DFT results

Mn3Ge in P63/mmc was studied in revTPSS (remark: doubtful), where its density of states within about 0.2 eV of the Fermi level equals 0.735 states/eV per atom and its spin polarisation near the Fermi level equals -10.57 %.

Within DFT-r2SCAN, Ge5Sn7 in P3m1 (remark: doubtful) is found to have an elastic constant C44 of 25.60 GPa, a Poisson's ratio (Hill average) of 0.236, a Vickers hardness (empirical estimate) of 4.923 GPa, a longitudinal speed of sound in a polycrystal of 4.136 km/s, a transverse speed of sound in a polycrystal of 2.433 km/s and an elastic Debye temperature of 258.4 K.

Cd2SSe in P3m1 was studied in DFT-PBEsol, where its bulk modulus equals 56 GPa.

NbWSSe3 in P3m1 (-1% biaxial strain in the (0001) plane) was studied in PBE+D3(BJ), where its density of states within about 0.2 eV of the Fermi level equals 0.485 states/eV per atom, its energy relative to the unstrained cell equals 3.127 meV/atom and its mean in-plane stress, positive in tension equals -2.338 GPa.

A 2D sheet of ScSbSe2Te was studied in DFT (LDA), where its calculated band gap equals 1.29 eV.

Within r2SCAN+rVV10, PbSi3C2Ge2 in P3m1 (at 4 GPa) is found to have a density of states within about 0.2 eV of the Fermi level of 0.191 states/eV per atom.

BP in P-6m2 was studied in DFT (LDA) (remark: without LO-TO splitting), where its highest zone-center phonon frequency equals 996 cm⁻¹. When BP (zinc blende, F-43m) is measured, the highest zone-centre phonon is 794 cm⁻¹ (300 K, Raman scattering).

RbLiMgF4 in P4/mmm (at 4 GPa) was studied in DFT-r2SCAN (remark: doubtful), where its hole mass (harmonic mean over directions) equals 3.456 m_e.